Calculated properties

Q: What does r2SCAN+D3(BJ) give for K<sub>6</sub>H<sub>2</sub>ClF<sub>3</sub> (Cm, No. 8)?
A: The energy of formation is -1.95 eV per atom.

Task: estimate the M05-2X result for Ba<sub>2</sub>SnWS<sub>6</sub> (Pmn2<sub>1</sub>, No. 31).
Answer: computed smallest direct gap 2.964 eV

Task: estimate the MS-B86bl result for Ta<sub>5</sub>VAu<sub>2</sub> (P-4m2, No. 115).
Answer: density of states within about 0.2 eV of the Fermi level 0.993 states/eV per atom, spin polarisation near the Fermi level 18.64 % and largest spin moment on one atom 1.401 μB

Task: estimate the HSE06+D3 result for GeH<sub>3</sub>Cl (Cmc2<sub>1</sub>, No. 36) (-2% isotropic strain within the (001) plane) (remark: doubtful).
Answer: hole mass (harmonic mean over directions) 1.594 m_e

Q: What does PBEsol give for PbHg<sub>3</sub>Te<sub>4</sub> (Pm, No. 6)?
A: The volume is 37.4 Å³ per atom.

Q: What does SOGGA11 give for C<sub>4</sub>H<sub>4</sub>O<sub>2</sub> (P2<sub>1</sub>, No. 4) (under 0.5 GPa pressure) (remark: doubtful)?
A: The hole mass (harmonic mean over directions) is 3.681 m_e.

Task: estimate the PBEsol result for ScHfZrTi5 (Amm2).
Answer: volume 18.7 Å³ per atom

Task: estimate the PET-OMat-S (machine-learned potential) result for CuCr2S4 (P2/m).
Answer: volume 16.6 Å³ per atom
Experimentally, CuCr2S4 (Fd-3m) has a volume of 16.91 Å³/atom (diffraction).